Calculated properties

1. alpha-tin monoselenide: optB86b-vdW volume 27 Å³/atom; vs lab value: SnSe (Fm-3m): volume = 27.27 Å³/atom (diffraction)
2. barium hexaboride (space group Pm-3m): r2SCAN+rVV10 volume 11 Å³/atom; vs lab value: volume = 11.11 Å³/atom (diffraction)
3. Dy₉Pr₆H₄O₁₅F₁₁ (space group Cm): r2SCAN volume 14 Å³/atom
4. MgIn30TcSe40S8 (space group P1): r2SCAN+rVV10 volume 25 Å³/atom
5. ordered K₁.₅Na₀.₅ZrTe₃ (space group C2/m): r2SCAN+rVV10 volume 33 Å³/atom
6. Nb2CTeSe (space group P321): r2SCAN+rVV10 volume 19 Å³/atom
7. V₂GaBa₂O₉ (space group P2₁/m): r2SCAN+U volume 15 Å³/atom
8. SnCu₄Li (space group F-43m): r2SCAN volume 14 Å³/atom